Crystal; Symmetry; System; Theory; Volume [Å³/atom]; lab value
Pb₂YNbO₆; Fm3̄m, no. 225; -; SevenNet-l3i5 (machine-learned potential); 15.2; -
CSi7; P3m1; -; PBEsol; 17.4; -
TiCu; P4/nmm, no. 129; -4.5% biaxial strain in the (001) plane; PET-MAD-S 1.6 (machine-learned potential); 13.7; unstrained TiCu (P4/nmm): volume = 14.22 Å³/atom (diffraction)
alpha-K₂CO₃; -; -; PET-OMAD-S+D3(BJ) (machine-learned potential); 15.5; K2CO3 (P21/c): volume = 15.71 Å³/atom (diffraction)